formula & space group & case & functional & result & measured \\
\hline
Al2 As3 Ga1 & R3 & - & MACE-MPA-0 (machine-learned potential) & mean atomic volume 23.6 Å³/atom & - \\
Ge1 Mg4 Se5 & I4/m & - & GGA-PBEsol & mean atomic volume 20.6 Å³/atom & - \\
wurtzite CdS & P6$_3$mc & (0001) in-plane biaxial strain of +4.5% & Stillinger-Weber (force field) & E$_{strained}$ − E$_{unstrained}$ 40.22 meV atom⁻¹; mean in-plane stress (negative in compression) 5.427 GPa & - \\
Al2 Se3 & Cc & (001) in-plane biaxial strain of +2% & r2SCAN+rVV10 & computed direct band gap 2.498 eV & unstrained Al2 Se3 (Cc): band gap 3.1 eV \\